Calculated properties

Mg-Cu-In compound MgCu5In2 (P4/mmm, no. 123) / r2SCAN / volume 15 Å³/atom
copper titanium sulfide (Cu2TiS3) (C2/m, no. 12) / r2SCAN / volume 17 Å³/atom
lanthanum ruthenium aluminum silicide (La3RuAl3Si2) (P-62m, no. 189) / r2SCAN / volume 22 Å³/atom
manganese copper germanide (MnCu6Ge2) (C2/m, no. 12) / r2SCAN / volume 13 Å³/atom
BaAg2Se2 (I4/mmm) / r2SCAN+rVV10 / volume 25 Å³/atom
magnesium carbonate (MgCO3) (Pnma, no. 62) / r2SCAN / volume 10 Å³/atom; vs measured: MgCO3 (R-3c): volume = 9.32 Å³/atom (diffraction)
Sc2GeAt2 (R-3m, no. 166) / r2SCAN+rVV10 / volume 30 Å³/atom
barium chromium chloride (BaCrCl4) (C2/m, no. 12) / r2SCAN+U+rVV10 / volume 29 Å³/atom
lanthanum nickel germanide (La12Ni6Ge) (Im-3, no. 204) / r2SCAN / volume 28 Å³/atom
neodymium plutonium nitride (Nd3PuN4) (P2/c, no. 13) / r2SCAN / volume 17 Å³/atom
RhIn5 (I4/mcm) / r2SCAN / volume 23 Å³/atom
La-Pd-Cu compound La4Pd12Cu (Im-3m, no. 229) / r2SCAN / volume 18 Å³/atom
Ca2MgCu4Ge3 (P-4m2) / r2SCAN / volume 18 Å³/atom
rubidium thallium erbium fluoride (Rb2TlErF6) (P2_1/c, no. 14) / r2SCAN / volume 20 Å³/atom
cesium promethium bismuth sulfide (Cs4Pm3BiS8) (R-3m, no. 166) / r2SCAN+rVV10 / volume 30 Å³/atom
Na2ScPuTe4 (P2/m) / r2SCAN+rVV10 / volume 31 Å³/atom
Rb2KAt3 (P-3m1, no. 164) / r2SCAN+rVV10 / volume 50 Å³/atom
AgCuFeO4 (C2/m) / r2SCAN+U / volume 12 Å³/atom
HfCoBN (P4/nmm, no. 129) / r2SCAN / volume 10 Å³/atom
manganese iron rhodium arsenide (Mn3Fe2RhAs3) (Amm2, no. 38) / r2SCAN / volume 14 Å³/atom
Na2CoU2(C2O4)6·4H2O (P-1, no. 2) / r2SCAN+U / volume 11 Å³/atom
KTlHgSnTe4 (I222) / r2SCAN+rVV10 / volume 33 Å³/atom
sodium cerium scandium selenide (Na4CeSc3Se8) (R-3m, no. 166) / r2SCAN / volume 24 Å³/atom
Sc-Mo-Al compound ScMoAl (Imma, no. 74) / r2SCAN / volume 18 Å³/atom